- merenskyite (palladium ditelluride), 0.5 GPa: DFT-PBEsol Debye temperature derived from elastic moduli 226.1 K [observed: PdTe2 (CdI2-type 1T, P-3m1) at ambient pressure: Debye temperature = 207 K (single crystal, calorimetric, specific heat)]
- wurtzite mercury(II) sulfide: PET-OMAD-S (machine-learned potential) Debye temperature derived from elastic moduli 151.4 K [observed: HgS (phase not stated): Debye temperature = 152 K (calorimetric, extrapolated to 0 K)]
- B2 YCu: DFT (r2SCAN) Debye temperature derived from elastic moduli 296.8 K [observed: YCu (Pnma): Debye temperature = 260 K (calorimetric, calorimetry 2-80 K)]
- 4H-germanium (P63/mmc, No. 194), relaxed from P63/mmc: DFT-PBEsol Debye temperature derived from elastic moduli 340.6 K [observed: Ge (diamond, Fd-3m): Debye temperature = 360 K (mean value)]
- TaWNbRu (F-43m): DFT-PBEsol Debye temperature derived from elastic moduli 379.6 K
- RhRu3 (P-6m2, No. 187): DFT-PBEsol Debye temperature derived from elastic moduli 537.9 K
- lead titanium oxide (P4mm, No. 99), 4 GPa: DFT-PBEsol Debye temperature derived from elastic moduli 421.4 K [observed: PbTiO3 (P4mm) at ambient pressure: Debye temperature = 337 K (polycrystal, calorimetric, specific heat)]
- Ge5C (I-4m2, No. 119): DFT-PBEsol Debye temperature derived from elastic moduli 388.6 K
- TiW2Al (P4/mmm, No. 123): DFT (r2SCAN) Debye temperature derived from elastic moduli 366.5 K
- AuPd2In (P3m1, No. 156): DFT-PBEsol Debye temperature derived from elastic moduli 187.2 K
- palladium (Fm-3m, No. 225): rVV10 Debye temperature derived from elastic moduli 253.8 K [observed: Debye temperature = 275 K (from elastic constants, elastic constants extrapolated to 0 K)]
- LaSc3P4 (Pm-3m, No. 221): DFT (LDA) Debye temperature derived from elastic moduli 456.2 K
- VMo2B6 (R-3m): PET-OMAD-S (machine-learned potential) Debye temperature derived from elastic moduli 849.1 K
- Li2ClF (P4/mmm, No. 123): DFT-PBEsol Debye temperature derived from elastic moduli 515.5 K
- Nb6SnSb (Pm-3, No. 200): DFT-PBEsol Debye temperature derived from elastic moduli 347.4 K
- WMoCSi (P3m1): DFT-PBEsol Debye temperature derived from elastic moduli 569.7 K
- Sr2CaNBi (P4/mmm): PET-OMAD-S (machine-learned potential) Debye temperature derived from elastic moduli 294.6 K
- YAu (Pm-3m), on the lattice of YCu: DFT (r2SCAN) Debye temperature derived from elastic moduli 233.9 K
- D022 NbNi3: DFT-PBEsol Debye temperature derived from elastic moduli 473.7 K
- Sr2CuO3 (Immm): DFT-PBEsol Debye temperature derived from elastic moduli 448.6 K [observed: Debye temperature = 448 K (orthorhombic chain cuprate, calorimetric, specific heat)]
- hcp elemental cadmium: DFT-PBEsol (remark: doubtful: the k-mesh, or the interpolation on it, may be too coarse) Debye temperature derived from elastic moduli 129.3 K [observed: Debye temperature = 168 K (from elastic constants)]
- AlB2-type scandium diboride (P6/mmm, No. 191): DFT-PBEsol Debye temperature derived from elastic moduli 1121 K [observed: Debye temperature = 1020 K (AlB2 type)]
- TaPt2Al (P4/mmm, No. 123): DFT (r2SCAN) Debye temperature derived from elastic moduli 264.8 K
- MnP-type platinum monogermanide: DFT-PBEsol Debye temperature derived from elastic moduli 281.5 K [observed: Debye temperature = 274 K (orthorhombic MnP-type, ceramic, calorimetric, low-temperature specific heat fit below 6 K)]
- TaHfC2 (P4/mmm), on the lattice of TaNbC2: DFT (LDA) Debye temperature derived from elastic moduli 624.9 K
- NbSiC2 (R3m, No. 160): DFT-PBEsol Debye temperature derived from elastic moduli 576.9 K
- VNbCO (P3m1): DFT-PBEsol Debye temperature derived from elastic moduli 660.3 K
- TiMo3 (P4/mmm, No. 123): DFT (r2SCAN) Debye temperature derived from elastic moduli 375.9 K
- PtAlCu2 (I-4m2, No. 119): DFT (r2SCAN) Debye temperature derived from elastic moduli 318.4 K
- Pt2TeS (Fmmm, No. 69): DFT-PBEsol Debye temperature derived from elastic moduli 156.2 K
- TaNb (Pm-3m, No. 221): DFT (r2SCAN) Debye temperature derived from elastic moduli 253.7 K [observed: TaNb (alloy, Im-3m): Debye temperature = 260 K (calorimetric, low-temperature specific heat)]
- L10 AuCu (P4/mmm), at 3 GPa: DFT-PBEsol Debye temperature derived from elastic moduli 226.7 K